* ε-Ag3Sn in Pmmn, under uniaxial strain of -1.5% in the [010] direction: HISS mean atomic volume 18.9 Å3/atom; vs observed: unstrained Ag3Sn (Pmmn): volume 18.49 Å³/atom (diffraction)
* LaPO4 in I41/a: r2SCAN+D3(BJ)-ATM mean atomic volume 12.3 Å3/atom; vs observed: LaPO4 (P21/c): volume 12.66 Å³/atom (diffraction)
* Cl3Si in R-3, pressurized to 2 GPa: r2SCAN+D3(BJ) mean atomic volume 24.8 Å3/atom
* ZrSi2-type HfSi2, under biaxial strain of +1% in the (010) plane: r2SCAN+rVV10+SOC mean atomic volume 16.2 Å3/atom; vs observed: unstrained HfSi2 (Cmcm): volume 16.23 Å³/atom (diffraction)
* PdNiGe in P4/nmm, +0.5% uniaxial strain along [110]: LDA mean atomic volume 13.0 Å3/atom
* CY3Zn in Pm-3m: r2SCAN-L mean atomic volume 23.0 Å3/atom
* Ga3Ni2V in P4/mmm: HSE mean atomic volume 12.6 Å3/atom
* BNi2 in I4/mcm, under uniaxial strain of -1.2% in the [001] direction: GGA-PBEsol mean atomic volume 8.4 Å3/atom; vs observed: unstrained BNi2 (I4/mcm): volume 8.82 Å³/atom (diffraction)
* Ba2BiO6Sb in R-3: r²SCAN mean atomic volume 15.7 Å3/atom; vs observed: volume 15.66 Å³/atom (diffraction)
* ClCsKO2 in Cm: HSE mean atomic volume 27.9 Å3/atom
* Cu7Ag in Fm-3m: HSE mean atomic volume 12.8 Å3/atom
* BaRb2Se4Th in P2/m: GGA-PBEsol mean atomic volume 34.5 Å3/atom